First-principles data

At the PBEsol level, Cu<sub>2</sub>P<sub>2</sub>O<sub>7</sub> (C2/m, no. 12) shows a largest atomic moment of 0.54 μB, a magnetisation of 0.00 T and a lead of parallel spins over the best other order of -64 meV per magnetic atom.
According to HSE06, CsAuSe (I4/mmm, no. 139) has a computed least direct gap of 2.33 eV, a density of 5.13 g/cm³ and an energy above competing phases of 22 meV/atom.
At the r2SCAN+U level, Ni<sub>5</sub>O<sub>8</sub> (C2/m, no. 12) shows a net moment of 0.00 μB per atom.
According to r2SCAN, RhGe<sub>2</sub>Se<sub>6</sub> (P-31m, no. 162) has an energy of formation of -0.32 eV per atom.
According to PBEsol+U+V, MnPtO<sub>4</sub> (I4<sub>1</sub>md, no. 109) (element: Mn) has a mean U by linear response of 7.66 eV, a mean V to the ligands by linear response of 1.34 eV and a d share of the valence-band top by PBEsol+U+V of 19 %.
At the PBE level, SmAgGe (P-62m) shows an energy of formation of -0.66 eV per atom.
According to the learned potential PET-MAD (on structures that it relaxed and DFT didn't), TaOsSi (Pnma, no. 62) (ion: Cu, by: interstitial) has a migration barrier for interstitial Cu, by a learned potential of 1.38 eV and a migration barrier for interstitial Cu in all three directions, by a learned potential of 2.42 eV.
At the PBE level, Gd<sub>6</sub>Mg<sub>2</sub>Zn (I4/mmm, no. 139) shows a computed band gap of 0.00 eV.
According to r2SCAN, CuPdO<sub>2</sub> (I4<sub>1</sub>22, no. 98) has a density of 7.24 g/cm³, an energy above competing phases of -28 meV/atom and a cohesive energy of 4.13 eV/atom.
At the HSE06 level, Ga4As2O9 (P321) shows a computed least direct gap of 5.32 eV.
Experiment gives MoCl3 (C2/c) a volume of 22.32 Å³/atom (diffraction). At the r2SCANh level, MoCl<sub>3</sub> (P6<sub>3</sub>/mcm, no. 193) shows a volume of 27.0 Å³ per atom.
According to r2SCAN, RbErBeO<sub>3</sub> (P6<sub>3</sub>/mmc, no. 194) has a density of 6.10 g/cm³ and an energy above competing phases of 83 meV/atom.
According to PBE, Cs<sub>9</sub>I<sub>4</sub>Cl<sub>5</sub> (I4/mmm, no. 139) has a computed least direct gap of 3.84 eV.
According to r2SCAN+rVV10, PdPtSnO6 (R3) has an energy of formation of -0.94 eV per atom.
At the PBE level, Li<sub>2</sub>AsF<sub>5</sub> (P4<sub>2</sub>, no. 77) shows a net moment of 0.00 μB per atom.
At the r2SCAN+rVV10 level, WCl<sub>3</sub> (Pm-3m, no. 221) shows a largest atomic moment of 1.61 μB, a magnetisation of 0.00 T and a lead of parallel spins over the best other order of -385.1 meV per magnetic atom.
At the PBE level, Li<sub>4</sub>Y<sub>3</sub>Al<sub>3</sub>Si<sub>4</sub> (Immm, no. 71) shows a computed band gap of 0.00 eV.
According to r2SCAN, Sr<sub>2</sub>Pd<sub>2</sub>Al (Fdd2, no. 43) has a density of 5.59 g/cm³, an energy above competing phases of -26 meV/atom, a cohesive energy of 3.76 eV/atom and a states at Fermi level of 0.54 per eV per atom.
According to r2SCAN with independent particles and HSE06's gap, NaAg(NO<sub>2</sub>)<sub>2</sub> (Cm, no. 8) (gap: HSE06, wavelength: 589, thickness: 500) has an electronic permittivity by independent particles of 3.04.
At the r2SCAN level, EuPtAs (I4<sub>1</sub>md, no. 109) shows a bulk modulus of 96 GPa.
At the r2SCAN+rVV10 level, Ba2MoO5 (Pnma) shows an energy of formation of -2.88 eV per atom.
Experiment gives RuO2 (P42/mnm) a formation enthalpy of -72.8 kcal/mol (298 K). At the PBE level, RuO2 (P42/mnm) shows an energy of formation of -1.02 eV per atom.
At the rev-vdW-DF2 level, Cu<sub>5</sub>Te<sub>3</sub> (R-3m, no. 166) shows a volume of 18.8 Å³ per atom.
At the r2SCAN level, Zr<sub>2</sub>B (P6<sub>3</sub>/mmc, no. 194) shows an energy of formation of -0.48 eV per atom.